DFT results

rigid-ion Morse (force field) predicts that the calcium titanium tin oxide Ca<sub>2</sub>TiSnO<sub>6</sub> (space group Fm-3m, #225) has a volume of 12 Å³/atom.
PBE+D3(BJ) gives the tin cadmium oxide SnCdO<sub>2</sub> (space group P4mm, #99) a mean electron effective mass of 0.37 m_e.
MS2 gives WSnS3Te (space group P3m1) (remark: doubtful: it includes the strain energy of another functional's geometry) a formation energy of -0.2 eV/atom.
PET-MAD-S 1.6 (machine-learned potential) predicts that InGaSbAs (space group R3m, #160) has a volume of 29 Å³/atom.
DFT (PBE) gives Ge<sub>3</sub>As<sub>4</sub> (space group P6<sub>3</sub>/m, #176) (remark: doubtful) a formation energy of 0.2 eV/atom.
DFT (PBEsol) predicts that intermetallic NbOsCo<sub>3</sub>Cu<sub>3</sub> (space group P-4m2, #115) has a net magnetic moment of 0.4 μB/atom.
PET-OMAD-S (machine-learned potential) gives InGaPAs (space group Cm, #8) (+1.5% strain along the [010] axis, no transverse cell relaxation) an energy relative to the unstrained cell of 1.849 meV/atom and a uniaxial stress, positive in tension of 1.628 GPa.
SevenNet-l3i5 (machine-learned potential) gives double perovskite MgPb<sub>2</sub>TeO<sub>6</sub> (space group Fm-3m, #225) a volume of 13 Å³/atom. When it is measured, the volume is 12.72 Å³/atom (diffraction).